Simulation summary

Crystal  Space group  Case  Theory  Result  experiment
Bi2FeO6Ru  C2/m, No. 12  -  PBEsol  E_form -1.03 eV per atom  -
Cl5Tl3Zn  I4/mcm, No. 140  -  PBEsol  CBM effective mass 0.74 m0  -
HfS4Ti  P-4m2, No. 115  -  HSE03  computed energy gap 0.87 eV  -
GeNi2Si  Pmc2_1, No. 26  (001) biaxial strain, ε∥ = +2.4%, ε⊥ = 0  PBEsol  electronic density of states near the Fermi level (within about 0.2 eV) 0.312 states/eV per atom; ΔE vs. the undeformed cell 15.19 meV per atom; average in-plane stress (tensile positive) 7.755 GPa  -
AlAs2Ga  P-4m2, No. 115  -  r2SCAN  computed energy gap 1.68 eV  -
InN6Sc2Y3  P2/m, No. 10  -  PBE  mean atomic volume 13.5 Å³ per atom  -
Cd2NF  R-3m  +0.5% uniaxial strain along [0001]  RPBE  computed energy gap 0.00 eV  unstrained Cd2NF (alloy, Fm-3m): optical gap 2.48 eV (298 K, UV-vis diffuse reflectance)
Br3Cl3Cs2Pb2  P4mm, No. 99  -  PET-OMat-S (machine-learned potential)  mean atomic volume 40.8 Å³ per atom  -